First-principles data

PBEsol gives a Sb atom occupying a Ge lattice site in GeSiO4 in C222_1 (sublattice concentration 1/4) a lattice constant a of 6.918 Å, a lattice constant b of 7.280 Å, a lattice constant c of 7.356 Å, a mean distance from the doped site to its 4 nearest neighbours of 1.983 Å and a change in volume per atom of 5.390 %. PBEsol predicts that a Sn atom occupying a Ga lattice site in a sheet of GaSe (sublattice concentration 1/18) has a lattice constant a of 3.788 Å, a height between the outermost atoms of 4.988 Å, a mean distance from the doped site to its 4 nearest neighbours of 2.683 Å and a change in area per atom of 1.644 %. PBE gives WSiGe in Pmmn a lattice constant a of 3.281 Å, a lattice constant b of 8.072 Å and a lattice constant c of 6.589 Å. r²SCAN+D3(BJ) predicts that a P atom occupying an O lattice site in α-SnO in P4/nmm (sublattice concentration 1/16) has a lattice constant a of 3.847 Å, a lattice constant c of 4.764 Å, a mean distance from the doped site to its 4 nearest neighbours of 2.485 Å and a change in volume per atom of 2.360 %. PBE gives Sn7Ge in P-43m a lattice constant a of 6.546 Å, a density of 5.349 g/cm³, a mean distance to the nearest neighbour of 2.788 Å and a mean distance from Ge to its 4 nearest neighbours of 2.741 Å. r²SCAN predicts that Pb3Ti2SnO9 in P4mm has a lattice constant a of 3.961 Å and a lattice constant c of 12.44 Å. PBEsol predicts that GaAl5P6 in Pm has a lattice constant a of 6.697 Å, a lattice constant b of 3.866 Å and a lattice constant c of 9.462 Å. PBE+D3(BJ) predicts that HfSTe in P3m1 has a lattice constant a of 3.738 Å and a lattice constant c of 6.242 Å. PBE gives SnSi5C2 in Cm a lattice constant a of 12.12 Å, a lattice constant b of 3.570 Å, a lattice constant c of 6.233 Å, a density of 3.538 g/cm³, a mean distance to the nearest neighbour of 2.053 Å and a β of the conventional cell of 99.71 °. r²SCAN predicts that La substituting for Mg in MgZn2Te3 in P3m1 (1 in 4) has a lattice constant a of 4.439 Å, a lattice constant c of 11.04 Å, a mean distance from the doped site to its 4 nearest neighbours of 3.071 Å and a change in volume per atom of 3.896 %. PBE predicts that SnF2 in P4_12_12 has a lattice constant a of 5.267 Å, a lattice constant c of 8.520 Å, a density of 4.404 g/cm³, a mean distance to the nearest neighbour of 2.126 Å and a shortest distance between two atoms of 2.126 Å. As measured, SnF2 (monoclinic, C2/c) has a density of 4.85 g/cm³. r²SCAN gives MoNb2Si6 in C222 a lattice constant a of 4.716 Å, a lattice constant b of 8.255 Å and a lattice constant c of 6.533 Å. r²SCAN+D3(BJ) gives a Zn atom occupying a Ga lattice site (site 1 of 2) in GaInSe2 in P3m1 (sublattice concentration 1/8) a lattice constant a of 3.900 Å, a lattice constant c of 16.14 Å, a mean distance from the doped site to its 4 nearest neighbours of 2.502 Å and a change in volume per atom of -1.226 %. PBE gives In2O3 in C2/m a lattice constant a of 12.32 Å, a lattice constant b of 3.364 Å, a lattice constant c of 6.922 Å, a density of 6.693 g/cm³, a mean distance to the nearest neighbour of 2.111 Å and a β of the conventional cell of 106.2 °. Measurements on In2O3 (D5_3, Ia-3) find a density of 7.179 g/cm³. r²SCAN predicts that ScBiO2S in P-6m2 has a lattice constant a of 3.734 Å and a lattice constant c of 13.30 Å. PBEsol gives Al5GaSb6 in Pm a lattice constant a of 7.540 Å, a lattice constant b of 4.361 Å and a lattice constant c of 10.66 Å. PBE gives SrLi4CTe in R3m a lattice constant a of 4.265 Å, a lattice constant c of 24.32 Å, a density of 3.316 g/cm³, a mean distance to the nearest neighbour of 2.450 Å and a shortest distance between two atoms of 2.077 Å. PBE+D3(BJ) predicts that Sb2Te3 in R-3m has a lattice constant a of 4.274 Å, a lattice constant c of 29.82 Å, a density of 6.615 g/cm³, a mean distance to the nearest neighbour of 3.035 Å and a mean spacing of the layers of 9.940 Å. When it is measured, a = 4.262, c = 30.45 Å (tetradymite structure) and the density is 6.5 g/cm³ (300 K). PBEsol predicts that a Cu atom occupying a Cd lattice site in CdP2 in I4_122 (sublattice concentration 1/8) has a lattice constant a of 7.592 Å, a lattice constant c of 4.378 Å, a mean distance from the doped site to its 4 nearest neighbours of 2.362 Å and a change in volume per atom of -3.310 %. r²SCAN+rVV10 predicts that GeIn2Te4 in R3m has a lattice constant a of 4.207 Å, a lattice constant c of 40.98 Å, a density of 6.444 g/cm³, a mean distance to the nearest neighbour of 2.893 Å and a mean spacing of the layers of 13.66 Å. PBEsol gives Heusler MnCo2Si in Fm-3m a lattice constant a of 5.577 Å, a density of 7.694 g/cm³, a mean distance to the nearest neighbour of 2.415 Å and a shortest distance between two atoms of 2.415 Å. Experiment gives it a = 5.659 Å (single crystal, 298 K, single-crystal X-ray diffraction). PBEsol predicts that a N atom occupying an O lattice site (4-fold site) in Cu7InO4 in C2/m (sublattice concentration 1/12) has a lattice constant a of 6.530 Å, a lattice constant b of 5.845 Å, a lattice constant c of 8.757 Å, a mean distance from the doped site to its 4 nearest neighbours of 1.808 Å and a change in volume per atom of -1.527 %. LDA gives an In atom occupying an Al lattice site in Al2Ti5C3 MAX phase (25% In doping) a lattice constant a of 3.037 Å, a lattice constant c of 48.02 Å, a mean distance from the doped site to its 12 nearest neighbours of 3.000 Å and a change in volume per atom of 1.500 %. PBEsol gives Al2Cu in P-3m1 a lattice constant a of 2.854 Å and a lattice constant c of 6.148 Å.